First-principles data

compound; space group; system; method; remark; result; experiment
C₁₆H₁₁BrO; P2₁/c; at 1 GPa; rev-vdW-DF2; -; hole mass (harmonic mean over directions) 3.854 m_e; -
WCr₁₀; C2/m; -0.5% biaxial strain in the (010) plane; PET-MAD-S 1.6 (machine-learned potential); -; volume 12 Å³ per atom; -
V₃Se₂Te₄; P3m1; spins ferromagnetic; MGGAC; -; magnetic moment 0.3 μB per atom; -
W2VCo2Si4; P3m1; -; GGA-PBEsol; -; volume 14 Å³ per atom; -
Ta4Fe3; P6/mmm; -; HSE; -; "density of states within about 0.2 eV of the Fermi level 0.466 states/eV per atom; spin polarisation near the Fermi level 29.36 %; largest spin moment on one atom 2.877 μB"; -
Pb₃Zn₂Te₅; R3̄m; -; GGA-PBEsol; -; formation energy -0.3 eV per atom; -
FeCo₄Pt₆Mn; Pmm2; -; SevenNet-l3i5 (machine-learned potential); -; formation energy -0.1 eV per atom; -
Zr2Cu3AgGe4; C222; -; LDA; doubtful: it includes the strain energy of another functional's geometry; formation energy -0.3 eV per atom; -
Pu4As3P; Pm-3m; +1% biaxial strain in the (001) plane; GGA-PBEsol; -; magnetic moment 2.5 μB per atom; -
Pt₃AuSi₆; R3̄m; -; BEEF-vdW; -; density of states within about 0.2 eV of the Fermi level 0.188 states/eV per atom; -
Ba₂CdAs₂; Ibam; -; GLLB-SC; -; theoretical band gap 1.8 eV; -
LiMnPO5; P-1; -; GGA-PBEsol; -; largest spin moment on one atom 2.438 μB; -
W4CoAl3; Cm; -; HISS; -; theoretical band gap 0.0 eV; -
VRh₈; I4/mmm; at 6 GPa; r²SCAN+SOC; -; volume 13 Å³ per atom; -
Fe3CoPd2Ni6; P4mm; +0.5% biaxial strain in the (110) plane; HSEsol; -; magnetic moment 1.5 μB per atom; -
RbTlSc2Te4; P-6m2; -; HSE; -; theoretical band gap 1.3 eV; -
GaAl₆NAs₆; Cm; +2.4% uniaxial strain along [100]; r²SCAN; -; electron effective mass 0.16 electron masses; -
Ti₂TaV₃C₄; P3̄m1; -; PBEsol+SOC; -; magnetic moment 0.2 μB per atom; -
C₃H₅AuClN; P2₁/m; -; r²SCAN+rVV10; doubtful; electron effective mass 2.43 electron masses; -
hcp copper; P6₃/mmc; +4.5% biaxial strain in the (0001) plane; GGA-PBEsol; -; volume 12 Å³ per atom; unstrained Cu (Fm-3m): volume = 11.79 Å³/atom (293 K, diffraction)
CaAt₂ (calcium astatide); P3̄m1; -; rev-vdW-DF2; -; theoretical smallest direct gap 2.891 eV; -
C₆H₂₈N₆S₆Pb₂; P1̄; -; LDA; -; volume 10 Å³ per atom; -
ScTaN2O; P4mm; at 10 GPa; HLE17; doubtful; hole mass (harmonic mean over directions) 1.489 m_e; -
In5AlP6; C2/m; -; GAM; doubtful: this method may have relaxed the cell to another structure than the given one; volume 22 Å³ per atom; -